DFT results

Compound  Space group  System  measured  Method  Remark  Result
Pb3GeSSeTe2  #25  -  -  optB88-vdW  doubtful: it includes the strain energy of another functional's geometry  mixing energy relative to Pb4SSeTe2 and Ge4SSeTe2 in the Pmm2 structure 5.797 meV per atom
zinc-blende Si0.5Ge0.5  #216  -  -  PET-OMAD-S (machine-learned potential)  -  longitudinal wave velocity of the polycrystalline aggregate 5.926 km s⁻¹; vt (polycrystal) 3.427 km s⁻¹; θD from the mean sound velocity 409.2 K
Al2NP  #160  (11-20)-oriented surface, 3.4 Å film  -  DFT (PBE)  -  ionization potential 5.86 eV
ordered Cd0.25Zn0.75Se0.25S0.25Te0.5  #8  Se_Cd×, 32-atom cell, from the pure elements  -  PET-OMat-S+D3(BJ) (machine-learned potential)  -  defect formation enthalpy ΔHf 2.03 eV
YTh3  #221  -  -  r2SCAN meta-GGA  -  density of states within about 0.4 eV of the Fermi energy 1.513 states/eV per atom
TiMo2  #69  (0 1 0)-oriented surface, 9.1 Å film  -  DFT (PBE)  -  work function 4.51 eV
ordered Ga0.75Al0.25As0.5Sb0.5  #160  -  -  DFT (PBE)  -  unit-cell parameter a 4.244 Å; cell length c 41.46 Å
TaV2N3  #187  O_N (next to 6 V), 16.7% O  -  AM05  -  density of states within about 0.4 eV of the Fermi energy 0.274 states/eV per atom
ordered Hf0.5Zr0.5Si  #11  (0 1 0)-oriented surface, 5.7 Å film  -  DFT (PBE)  -  surface energy γ 1.80 J m-2
coccinite (HgI2)  -  two-dimensional crystal, 5 layers  -  r2SCAN+D3(BJ)  -  E_vac − E_CBM 4.66 eV
GeSb2S2Te2  -  two-dimensional crystal  -  DFT-LDA  -  unit-cell parameter a 3.987 Å; distance between the outermost atomic planes 10.08 Å
Sb2Se2Te  R3m  neutral Sb vacancy (next to 3 Se and 3 Te), 35-atom cell, from the pure elements  -  rev-vdW-DF2  -  defect formation enthalpy ΔHf 1.92 eV
Al3Ir  P63/mmc  Cu substituting for Al, 1 in 36  -  r2SCAN meta-GGA  -  density of states within about 0.4 eV of the Fermi energy 0.280 states/eV per atom
Zr2TiC3  #71  (0 0 1)-oriented surface, 9.7 Å film  -  DFT (PBE)  -  mean nearest-neighbour distance 2.183 Å; z_max − z_min of the slab's atomic positions 7.879 Å; minimum interatomic distance 2.118 Å
SrGaSiH  P3m1  (11-20) surface, 6.3 Å film  -  r2SCAN meta-GGA  doubtful  minimum interatomic distance 1.631 Å
V3Si  P42/mmc  under +1.5% of biaxial strain in the (001) plane  unstrained V3Si (tetragonal, P42/mmc): a = 4.718, c = 4.72 Å (single crystal, 16 K, undeformed, 24.6 at% Si, pseudo-cubic cell axes, Kossel X-ray diffraction)  DFT (PBEsol)  -  unit-cell parameter a 4.721 Å; cell length c 4.576 Å
Sr2FeO4  -  (001) film, about 12 Å thick (on the ordered crystal's own axes), with Pb for the outermost Sr  -  DFT (PBE)  -  mean nearest-neighbour distance 2.093 Å; distance between the outermost atomic planes 9.938 Å; shortest interatomic distance between a substituted site and the remainder of the film 2.619 Å
TiSiO4  #65  (1 0 0)-oriented surface, 12.5 Å film  -  DFT (PBE)  doubtful: it includes the strain energy of another functional's geometry  surface energy γ 0.55 J m-2
SnSiGe  Cm  (010) surface, 8.4 Å film, hydrogen-capped  -  DFT (PBEsol)  -  ionization potential 4.64 eV
B2NP  #156  (11-20)-oriented surface, 5.8 Å film  -  DFT (PBEsol)  -  mean nearest-neighbour distance 1.567 Å; z_max − z_min of the slab's atomic positions 5.395 Å; minimum interatomic distance 1.443 Å
B3 ZnO  -  -  a = 4.47 Å (zinc-blende); ZnO (phase not stated): density = 5606 kg/m³, or 5.606 g/cm³ (hexagonal)  DFT (PBEsol)  -  unit-cell parameter a 4.551 Å; density 5.734 g cm⁻³; mean nearest-neighbour distance 1.971 Å; minimum interatomic distance 1.971 Å
NaSn2  #12  -  a = 13.392, b = 6.854, c = 15.489 Å (150 K, X-ray diffraction, on the paper's own axes)  DFT (PBEsol)  -  unit-cell parameter a 13.40 Å; b 6.880 Å; cell length c 15.43 Å
HfTaN2  #187  (11-20)-oriented surface, 7.6 Å film  -  PET-OMat-S (machine-learned potential)  -  surface energy γ 2.08 J m-2
CuAu-ordered GaSb0.5As0.5  -  -  -  DFT (PBEsol)  -  density 5.459 g cm⁻³; mean nearest-neighbour distance 2.523 Å; average bond length from As to its 4 closest atoms 2.493 Å; average bond length from Sb to its 4 closest atoms 2.612 Å
VCoNiSi3  R3m  Mn substituting for V, 1 in 4  -  DFT (PBEsol)  -  unit-cell parameter a 3.774 Å; cell length c 18.82 Å; average distance from the impurity site to the 4 nearest atoms 2.364 Å; change in average atomic volume 0.052 %
beta-Si3N4  P63/m  (0001) surface, 5.8 Å film  Si3N4 (amorphous): electron affinity = 2.1 eV  DFT (PBE)  -  E_vac − E_CBM 3.62 eV
ordered Sc0.6Al0.4N  #71  (0 1 0)-oriented surface, 6.6 Å film  -  DFT (PBEsol)  -  ionization potential 3.91 eV
FeB-type LaSi  -  (0 1 0)-oriented surface, 8.0 Å film  -  DFT (PBE)  -  density of states within about 0.2 eV of the Fermi energy 0.763 states/eV per atom
B2 CoAl  -  -  -  SevenNet-0 (machine-learned potential)  -  average volume per atom 11.6 Å³/atom
SeS2  C2  -  -  PBE+D3(BJ)  doubtful  average volume per atom 23.3 Å³/atom
ordered Hf0.6Zr0.4N  #166  V_N× (next to 6 Zr), 30-atom cell  -  DFT (PBE)  -  average outward displacement of the defect's nearest neighbors 0.058 Å; maximum atomic displacement in the host lattice 0.063 Å
ordered InAs0.5Sb0.5  #8  (0 1 0)-oriented surface, 8.5 Å film  -  DFT (PBEsol)  -  mean nearest-neighbour distance 2.748 Å; z_max − z_min of the slab's atomic positions 6.112 Å; minimum interatomic distance 2.650 Å